Computed values

According to HSE06@PBE, Sr2PbO4 in I4/mmm (at 4 GPa) has a theoretical electronic band gap of 2.71 eV. When Sr2PbO4 (orthorhombic Pbam) at ambient pressure is measured, the band gap is 1.75 eV (powder, 300 K, UV-Vis diffuse reflectance). At the DFT (r2SCAN) level, Al₂GaAsSb₂ in Imm2, No. 44 (at 6 GPa) shows a theoretical electronic band gap of 0.93 eV. At the DFT (PBEsol) level, WVO₅ in I4mm, No. 107 (at 6 GPa) shows a theoretical electronic band gap of 0.00 eV. According to DFT (r2SCAN), PbYPS in P4/mmm, No. 123 has a theoretical electronic band gap of 0.00 eV. At the DFT (r2SCAN) level, TiVCN in R3m, No. 160 (-1.5% uniaxial strain along [0001]) shows a theoretical electronic band gap of 0.00 eV. At the GLLB-SC level, ordered Hf₀.₇₅Zr₀.₂₅O₂ in P4̄2m, No. 111 (-2% uniaxial strain along [001]) shows a theoretical electronic band gap of 7.31 eV. At the rVV10 level, WSnS₂Se₂ in P3m1, No. 156 (on the lattice of SnGeS2Se2) shows a theoretical electronic band gap of 0.00 eV. According to hybrid DFT (HSE06), Sn₃Ti₃N₈ in P6̄, No. 174 has a theoretical electronic band gap of 2.73 eV. According to HSE06@PBE, ZrGeSi₂O₈ in P2/m, No. 10 has a theoretical electronic band gap of 3.44 eV. According to revPBE, AlGa₅P₆ in P3m1, No. 156 (+6.75% shear strain between [0001] and [1-100]) has a theoretical electronic band gap of 1.12 eV. According to DFT (PBEsol), Ca₃AsSb in Pm3̄m, No. 221 (+2.4% uniaxial strain along [110]) has a theoretical electronic band gap of 0.31 eV. At the hybrid DFT (HSE06) level, BaTiO3 in Amm2 (-2.4% biaxial strain in the (001) plane, other dimensions held) shows a theoretical electronic band gap of 3.45 eV. Measurements on unstrained BaTiO3 (P4mm) find a band gap of 3.05 eV (approximate value). At the DFT (PBEsol) level, a nanosheet of In₄TeSeS₂ shows a theoretical electronic band gap of 1.27 eV. At the hybrid DFT (HSE06) level, Cr2PBr2I in Pmm2 shows a theoretical electronic band gap of 0.00 eV. At the DFT (PBEsol) level, PtCoFe₂B₄ in Pm, No. 6 shows a theoretical electronic band gap of 0.00 eV. At the DFT (PBEsol) level, TiWSSe₃ in P3m1, No. 156 shows a theoretical electronic band gap of 0.00 eV. According to DFT (LDA), Ni₂CoSi₆ in P3̄m1, No. 164 (-0.75% biaxial strain in the (0001) plane) has a theoretical electronic band gap of 0.00 eV. At the PBE+D3(BJ) level, Al2SbAs in P-4m2 shows a theoretical electronic band gap of 0.74 eV. According to HSE06@PBE, ordered Ge₂.₅Si₀.₅N₄ in I4̄, No. 82 (+1.5% biaxial strain in the (001) plane) has a theoretical electronic band gap of 3.18 eV. At the r2SCANh level, wurtzite InAs in P63mc shows a theoretical electronic band gap of 0.66 eV. In the lab, InAs (wurtzite, P63mc) shows a band gap of 0.44 eV (nanostructure, 300 K, polarized photocurrent spectroscopy). At the PBE+D3(BJ) level, zinc silicon nitride (ZnSiN₂) in R3m, No. 160 shows a theoretical electronic band gap of 0.74 eV. According to DFT (PBE), SnCd₃S₄ in R3̄m, No. 166 (on the lattice of Cd3GeS4) has a theoretical electronic band gap of 0.00 eV. According to DFT (r2SCAN), HfRuTiN3 in Imm2 (on the lattice of HfZrTiN3) has a theoretical electronic band gap of 0.00 eV. At the hybrid DFT (HSE06) level, ordered Ga₀.₅Al₀.₅N in P3m1, No. 156 (remark: doubtful: the result may owe much to the strain of another method's geometry) shows a theoretical electronic band gap of 4.47 eV. According to DFT (LDA), CuBiSCl2 in Cmcm (+2% uniaxial strain along [100], other dimensions held) has a theoretical electronic band gap of 0.38 eV. When unstrained CuBiSCl2 (Cmcm) is measured, the band gap is 1.44 eV (polycrystal, optical transmission). At the DFT (PBEsol) level, AlCo₂IrTi₂ in Amm2, No. 38 (-0.75% biaxial strain in the (100) plane) shows a theoretical electronic band gap of 0.00 eV. According to hybrid DFT (HSE06), Sn₂LaKO₆ in P4/mmm, No. 123 (+1.6% biaxial strain in the (001) plane) has a theoretical electronic band gap of 2.87 eV. At the HSEsol level, Bi₂SbSe₃ in P3m1, No. 156 (on the lattice of Bi2SbTe3) shows a theoretical electronic band gap of 0.00 eV. At the HSE06@PBE level, Cd₂CaAs₂ in P3̄m1, No. 164 (-1.5% biaxial strain in the (0001) plane) shows a theoretical electronic band gap of 0.85 eV. At the DFT (LDA) level, ScSb₃Se₄Te₂ in R3m, No. 160 (+1% uniaxial strain along [0001]) shows a theoretical electronic band gap of 0.23 eV. According to DFT (LDA), NiN₆H₁₂O₄ in C2/m, No. 12 has a theoretical electronic band gap of 0.91 eV. According to r2SCAN+rVV10, SnPt2Te6 in P-3m1 has a theoretical electronic band gap of 0.00 eV.